First-principles data

[HSE06] tetragonal ordered Mg0.5Zn0.5S (space group I-42d, #122), ε_[110] = +2%, uniaxial (remark: without LO-TO splitting): highest-frequency Γ mode without LO–TO splitting = 345 cm-1
[PBEsol+D3] CN (space group Pnnm), -4.5% biaxial strain in the (010) plane (remark: without LO-TO splitting): highest-frequency Γ mode without LO–TO splitting = 1484 cm-1; vs experiment: unstrained CN (Pbca): highest zone-centre phonon 2340 cm⁻¹ (20 K, Raman spectroscopy)
[PBEsol] rhombohedral Lu2BiSbO6 (space group R3, #146), biaxially strained by -1% in the (0001) plane (remark: without LO-TO splitting): highest-frequency Γ mode without LO–TO splitting = 642 cm-1
[PBEsol] scheelite SrWO4, ε_[110] = -0.75%, uniaxial (remark: without LO-TO splitting): highest-frequency Γ mode without LO–TO splitting = 916 cm-1; vs experiment: unstrained SrWO4 (I41/a): highest zone-centre phonon 921 cm⁻¹ (room-temperature Raman scattering)
[PBEsol] Li2SrSiS4 (space group I-42m) (remark: without LO-TO splitting): highest-frequency Γ mode without LO–TO splitting = 510 cm-1
[PBEsol] BiSb3O8 (space group C2) (remark: without LO-TO splitting): highest-frequency Γ mode without LO–TO splitting = 746 cm-1
[HSE06+D3] CuCN (space group R3m), on the lattice of AgCN (remark: without LO-TO splitting): highest-frequency Γ mode without LO–TO splitting = 2177 cm-1
[PET-OMAD-S (machine-learned potential)] tetragonal BaMgW2O8 (space group I-4m2, #119) (remark: without LO-TO splitting): highest-frequency Γ mode without LO–TO splitting = 989 cm-1
[SevenNet-l3i5 (machine-learned potential)] cubic NiCuTe (space group F-43m, #216), at 5 GPa (remark: without LO-TO splitting): highest-frequency Γ mode without LO–TO splitting = 185 cm-1
[PBEsol] tetragonal Mg2CdZnSe4 (space group P-4m2, #115), biaxially strained by +1% in the (110) plane (remark: without LO-TO splitting): highest-frequency Γ mode without LO–TO splitting = 326 cm-1
[PBEsol] K2PdS2 (space group Cmc21) (remark: without LO-TO splitting): highest-frequency Γ mode without LO–TO splitting = 327 cm-1
[r2SCAN] Heusler Co2MnSb (space group Fm-3m, #225), at 3 GPa (remark: without LO-TO splitting): highest-frequency Γ mode without LO–TO splitting = 248 cm-1
[r²SCAN+D3(BJ)] TiSn3S3Se5 (space group P3m1), +1.6% uniaxial strain along [1-100], other dimensions held (remark: without LO-TO splitting): highest-frequency Γ mode without LO–TO splitting = 331 cm-1
[PBEsol] tetragonal NaBaP (space group P4/nmm, #129) (remark: without LO-TO splitting): highest-frequency Γ mode without LO–TO splitting = 208 cm-1
[HSE06] rhombohedral YScAsTe (space group R3m, #160) (remark: without LO-TO splitting): highest-frequency Γ mode without LO–TO splitting = 251 cm-1
[SevenNet-l3i5 (machine-learned potential)] hexagonal ScGa3O6 (space group P-6m2, #187) (remark: without LO-TO splitting): highest-frequency Γ mode without LO–TO splitting = 721 cm-1
[r2SCAN] hexagonal CsLaS2 (space group P6_3/mmc, #194), at the lattice parameters of CsTbS2 (remark: without LO-TO splitting): highest-frequency Γ mode without LO–TO splitting = 305 cm-1
[HSE06] stannite Cu2CdSiTe4 (space group I-42m), +1% biaxial strain in the (001) plane (remark: without LO-TO splitting): highest-frequency Γ mode without LO–TO splitting = 363 cm-1
[HISS] orthorhombic KLi2F3 (space group Immm, #71), biaxially strained by -0.8% in the (010) plane (remark: without LO-TO splitting): highest-frequency Γ mode without LO–TO splitting = 498 cm-1
[r2SCAN] rhombohedral KCa2InBr6 (space group R3, #146), at the lattice parameters of KSr2InBr6 (remark: without LO-TO splitting): highest-frequency Γ mode without LO–TO splitting = 178 cm-1
[r²SCAN+D3(BJ)-ATM] tetragonal Mg2CdZnTe4 (space group P-42m, #111) (remark: without LO-TO splitting): highest-frequency Γ mode without LO–TO splitting = 268 cm-1
[PBEsol] Zn2SiO4 phase II (remark: without LO-TO splitting): highest-frequency Γ mode without LO–TO splitting = 904 cm-1
[r2SCAN] cubic ordered Zr0.75Ti0.25O2 (space group P-43m, #215), biaxially strained by -0.8% in the (001) plane (remark: without LO-TO splitting): highest-frequency Γ mode without LO–TO splitting = 749 cm-1
[MACE-MPA-0 (machine-learned potential)] tetragonal Ca2In2O5 (space group I-42m, #121) (remark: without LO-TO splitting): highest-frequency Γ mode without LO–TO splitting = 606 cm-1
[PET-OMat-S (machine-learned potential)] Cd4MnSe2Te3 (space group Imm2) (remark: not the ground state; without LO-TO splitting): highest-frequency Γ mode without LO–TO splitting = 190 cm-1
[PET-MAD-S 1.6 (machine-learned potential)] RuPtCuAl3 (space group Amm2) (remark: without LO-TO splitting): highest-frequency Γ mode without LO–TO splitting = 406 cm-1
[r2SCAN] orthorhombic Rb3TaS2Se2 (space group Fmm2, #42) (remark: without LO-TO splitting): highest-frequency Γ mode without LO–TO splitting = 431 cm-1
[GFN1-xTB (tight binding)] WMoSe4 (space group Cm), at 2 GPa (remark: doubtful: it relaxed to a cell whose proportions differ from the given one's by over 8%; without LO-TO splitting): highest-frequency Γ mode without LO–TO splitting = 309 cm-1
[LDA] trigonal Cd3ZnS2Te2 (space group P3m1, #156), at 6 GPa (remark: without LO-TO splitting): highest-frequency Γ mode without LO–TO splitting = 351 cm-1
[MACE-MPA-0 (machine-learned potential)] MgZr3N (space group Pmmm), at 8 GPa (remark: without LO-TO splitting): highest-frequency Γ mode without LO–TO splitting = 495 cm-1
[PBEsol] Cu3Au-type Mn3Ge, ε_[001] = -2.4%, uniaxial (remark: without LO-TO splitting): highest-frequency Γ mode without LO–TO splitting = 309 cm-1
[HSE06] cubic ScAgZnAl (space group F-43m, #216), at the lattice parameters of ScCuZnAl (remark: without LO-TO splitting): highest-frequency Γ mode without LO–TO splitting = 283 cm-1